Computed values

Formula & Space group & System & Functional & Remark & Result & experimental value \\
\hline
Sc$_2$MnN$_3$ & C2/m & - & r²SCAN & - & mass per unit volume 4.80 g cm⁻³; formation energy ΔE$_{cp}$ relative to the most competing phases 42 meV per atom; cohesive energy 5.88 eV atom⁻¹ & - \\
CoPdS2 & Pmmm & double counting: fixed, bands: pbesol, kelvin: 600 & PBEsol+DMFT at 600 K with a fixed double counting, paramagnetic & - & computed paramagnetic-phase band gap from dynamical mean-field theory 0.0 eV; max. long-lived local moment m$_z$ (DMFT, PM phase) 1.11 Bohr magnetons; max. local √⟨m_z²⟩ (DMFT) 1.48 Bohr magnetons & - \\
NiZnSb$_2$S$_5$ & Cm & - & r2SCAN+rVV10 & - & volume per atom 22.0 Å³ per atom & - \\
BiAu$_2$AgO & P1 & - & r2SCAN+rVV10 & - & volume per atom 18.5 Å³ per atom & - \\
Cu$_5$Co$_3$Ca & Imm2 & - & r²SCAN & - & mass per unit volume 7.35 g cm⁻³; formation energy ΔE$_{cp}$ relative to the most competing phases 122 meV per atom; cohesive energy 3.93 eV atom⁻¹; total density of states (TDOS) at E$_F$ 0.55 per eV per atom & - \\
Cr2UO6 & P42/mnm & - & r2SCAN+U & - & mass per unit volume 7.08 g cm⁻³; formation energy ΔE$_{cp}$ relative to the most competing phases -12 meV per atom & Cr2UO6 (phase not stated): density 7.31 g/cm³ (calculated from X-ray cell, powder X-ray diffraction) \\
GaAu$_3$BaS$_4$ & P4/nmm & - & r²SCAN & - & mass per unit volume 6.55 g cm⁻³; formation energy ΔE$_{cp}$ relative to the most competing phases 251 meV per atom; cohesive energy 3.63 eV atom⁻¹ & - \\
VCaC & P4/nmm & - & r²SCAN & - & volume per atom 20.6 Å³ per atom & - \\
Al$_3$Si$_4$Sb$_3$ & Pm & - & r2SCAN+rVV10 & - & volume per atom 25.5 Å³ per atom & - \\
AlRh$_2$Li & Fm$\bar{3}$m & - & r²SCAN & - & B$_0$ 165 GPa & - \\
MoY$_2$N$_4$ & Pnma & - & r²SCAN & - & formation energy -1.44 eV atom⁻¹ & - \\
RuCu$_2$O$_4$ & P4$_1$ & - & r²SCAN & - & magnetic moment per atom 0.00 μ_B/atom & - \\
IrSF & P4$_2$mc & - & r2SCAN+rVV10 & - & mass per unit volume 9.31 g cm⁻³; formation energy ΔE$_{cp}$ relative to the most competing phases 130 meV per atom; cohesive energy 4.73 eV atom⁻¹ & - \\
Y$_2$La$_4$O$_9$ & C2/m & - & r2SCANh & - & magnetic moment per atom 0.00 μ_B/atom & - \\
Cr2ZnGe & P213 & no spin & r²SCAN & - & mass per unit volume 7.87 g cm⁻³; cohesive energy 2.69 eV atom⁻¹; total density of states (TDOS) at E$_F$ 0.496 per eV per atom & - \\
TiPb$_3$O$_4$ & Cm & - & r2SCAN+U+rVV10 & - & mass per unit volume 8.83 g cm⁻³; formation energy ΔE$_{cp}$ relative to the most competing phases 61 meV per atom; total density of states (TDOS) at E$_F$ 0.09 per eV per atom & - \\
(11$\bar{2}$1)-oriented Cr$_3$Ca$_5$O$_{13}$ surface & P6$_3$/m & - & r²SCAN & - & work function Φ 3.77 eV & - \\
GaZn$_2$LiSe$_4$ & I$\bar{4}$2m & - & r2SCAN+rVV10 & - & G 25 GPa; elastic modulus 64 GPa & - \\
AlNiCo$_3$Si$_3$ & R3 & double counting: fixed, bands: r2scan, kelvin: 600 & r2SCAN+DMFT at 600 K with a fixed double counting, paramagnetic & - & computed paramagnetic-phase band gap from dynamical mean-field theory 0.0 eV; DFT+DMFT mass enhancement factor 1.28; γ$_{DMFT}$ per f.u. 2.6 mJ/(mol K²); max. long-lived local moment m$_z$ (DMFT, PM phase) 0.05 Bohr magnetons; max. local √⟨m_z²⟩ (DMFT) 1.28 Bohr magnetons & - \\
LiCs$_3$Ge$_4$ & Pnma & - & HSE & - & magnetic moment per atom 0.00 μ_B/atom & - \\
Li$_4$SbN$_3$ & Ibca & - & r²SCAN & - & mass per unit volume 3.72 g cm⁻³; formation energy ΔE$_{cp}$ relative to the most competing phases 30 meV per atom; cohesive energy 3.35 eV atom⁻¹ & - \\
AlB2-type VB2 & P6/mmm & - & the RPA on the bulk modulus (on r2SCAN's orbitals) & - & B$_{RPA}$ 275 GPa & bulk modulus 322 GPa \\
Pt$_3$TiSb$_5$ & P2$_1$ & - & r2SCAN+rVV10 & - & mass per unit volume 10.52 g cm⁻³; formation energy ΔE$_{cp}$ relative to the most competing phases 96 meV per atom; cohesive energy 4.69 eV atom⁻¹; total density of states (TDOS) at E$_F$ 0.13 per eV per atom & - \\
Mg$_2$LaH$_7$ & P4$_1$2$_1$2 & - & r²SCAN & - & H$_2$ release energy 0.80 eV per molecule; first-step weight loss due to H$_2$ release 2.07 % & - \\
CoNi3Si8 & Pm-3m & - & r²SCAN & - & G 86 GPa; elastic modulus 221 GPa & - \\
hexagonal Bi$_2$Ge$_2$Te$_5$ & P$\bar{3}$m1 & - & G₀W₀@HSE06 with spin-orbit coupling & - & E$_{inv}$ (G0W0, negative for inverted bands) -0.01 eV; G0W0 class margin 0.01 eV & - \\
Hf$_3$N$_4$ & Pnma & - & r²SCAN & - & volume per atom 11.5 Å³ per atom & Hf3N4 (I-43d): volume 10.75 Å³/atom (diffraction) \\
AlGe & P-3m1 & - & r²SCAN & - & mass per unit volume 3.45 g cm⁻³; formation energy ΔE$_{cp}$ relative to the most competing phases 283 meV per atom; cohesive energy 3.45 eV atom⁻¹; total density of states (TDOS) at E$_F$ 0.23 per eV per atom & - \\
(130)-oriented RuCa$_2$SbO$_7$ surface & Imma & - & r²SCAN & may be polar & surface energy 1.41 J/m^2 & - \\
MnCo$_2$Si & Cmcm & - & r²SCAN & - & mass per unit volume 7.62 g cm⁻³; formation energy ΔE$_{cp}$ relative to the most competing phases 57 meV per atom; cohesive energy 4.77 eV atom⁻¹; total density of states (TDOS) at E$_F$ 0.27 per eV per atom & - \\
ScFeCaO$_4$ & P2$_1$/c & - & r2SCAN+U & - & maximum magnetic moment on an individual atom 3.96 Bohr magnetons; magnetic polarization J 0.00 T; energy of the lowest non-ferromagnetic order relative to the ferromagnetic state -54 meV per magnetic atom & - \\
Be7B2C3 & R3m & - & r2SCANh & - & volume per atom 6.7 Å³ per atom & - \\